DFT results

Formula  Symmetry  System  expt.  Functional  Remark  Result
weberite-type La3TaO7  Cmcm, No. 63  substitutional Y on the Ta site  -  r²SCAN, against HSE06's band edges  -  acceptor charge transition level referenced to the VBM 1.15 eV; depth of the deepest CTL from the closest band edge 1.15 eV
MnSn2O6  Pbcn  -  -  DFT-HSE06  the magnetic order is undecided  largest atomic magnetic moment 2.58 μB; magnetic polarization J 0.00 T; FM stabilisation energy against the most favourable competing order -1 meV per magnetic atom
tetragonal GdFeSi  P4/nmm, No. 129  -  -  DFT-r2SCAN  -  average energy of a set of vacancies 2.17 eV
tetragonal Cu16Zn7MnSn8S32  I-4, No. 82  -  -  DFT-r2SCAN  the magnetic order is undecided  magnetization M 0.08 μB/atom
LaNiIn  P-62m  (10-10) surface, no spin  -  DFT-r2SCAN  -  work function Φ 2.77 eV
Ta2Nb5Co6  R-3m  dilute Li solute  -  DFT-r2SCAN  -  E_sol(Li) 0.93 eV; solution energy of Li referenced to its chemical potential at saturation 0.93 eV; Li-induced volume change per dopant atom -4.6 Å^3
tetragonal ScIr2Ga7  I4/mmm, No. 139  -  -  DFT-r2SCAN  -  shear modulus of elasticity 44 GPa; Young's modulus E 118 GPa
monoclinic Fe8Ni(33-2) slab  C2/m, No. 12  -  -  DFT-r2SCAN  -  specific surface energy 2.66 J/m2
ZrTa2C3  Immm  (010) surface  -  DFT-r2SCAN  -  specific surface energy 1.70 J/m2
NaNb6Se8  P-3  -  -  DFT-r2SCAN  -  E_surf for the lowest-energy termination of the most easily formed face 0.35 J/m2
CuAl2-type CrSb2  -  non-spin-polarized  CrSb2 (Pnnm): volume 22.59 Å³/atom (diffraction)  DFT-r2SCAN  -  atomic volume 19.2 A^3/atom
tetragonal Pt5CdAs  P4/mmm, No. 123  -  -  DFT-r2SCAN  -  shear modulus of elasticity 64 GPa; Young's modulus E 174 GPa